DFT results

LDA predicts that Mn2ZrTiO6 (space group R3) (+0.75% biaxial strain in the (0001) plane) has a largest spin moment on one atom of 4.210 μB, an energy relative to the unstrained cell of 1.143 meV/atom and a mean in-plane stress, positive in tension of 2.506 GPa.
r²SCAN predicts that SnMnCl₆ (space group R3) (+3% (0001) biaxial strain, out-of-plane dimension fixed) has a largest spin moment on one atom of 4.420 μB.
GGA-PBE gives CoK₃F₆ (space group Fm3̄m) ((001)-plane biaxial strain: +1.5%) a largest spin moment on one atom of 3.210 μB.
LDA predicts that SnMn₆GeC₂ (space group P4/mmm) has a largest spin moment on one atom of 1.078 μB.
LDA predicts that Co₄Mn₂GeSb (space group R3̄m) has a largest spin moment on one atom of 3.049 μB.
PBE+U gives spinel In₂MnO₄ a largest spin moment on one atom of 4.700 μB.
GGA-PBE gives a two-dimensional (2D) nanosheet of NiCl₂ (biaxially strained in plane by -1.2%) a largest spin moment on one atom of 1.455 μB, an energy relative to the unstrained cell of 2.207 meV/atom and a mean in-plane stress, positive in tension of -0.876 N/m.
AM05 gives thortveitite-type Mn₂P₂O₇ (space group C2/m) ((100)-plane biaxial strain: -1%) a largest spin moment on one atom of 4.585 μB, an energy relative to the unstrained cell of 1.421 meV/atom and a mean in-plane stress, positive in tension of -2.008 GPa.
rSCAN predicts that NiZnRb₂Cl₆ (space group P3̄m1) has a largest spin moment on one atom of 1.568 μB.
PBE+U predicts that Ni₃TiLi₄O₈ (space group C2/m) has a largest spin moment on one atom of 1.560 μB.
Experiment gives TiCoLa2O6 (P21/c) an ordered moment of 2.88 μB (for Co, 1.5 K, neutron powder diffraction). RPBE predicts that TiCoLa₂O₆ (space group P4/mmm) (remark: doubtful) has a largest spin moment on one atom of 0.752 μB.
PBE+U predicts that Cr₅Rb₄O₁₂ (space group P1) has a largest spin moment on one atom of 2.960 μB.
r²SCAN gives Pb2TiRuO6 (space group P4/mmm) (remark: doubtful) a largest spin moment on one atom of 1.092 μB.
GGA-PBEsol predicts that Sr2HfMnO6 (space group P4/mmm) (on the lattice of Sr2TiMnO6) has a largest spin moment on one atom of 2.584 μB.
r²SCAN gives VWBiO₆ (space group C2/m) a largest spin moment on one atom of 1.900 μB.
PBE+U gives MnAl4O7 (space group C2/c) a largest spin moment on one atom of 4.640 μB.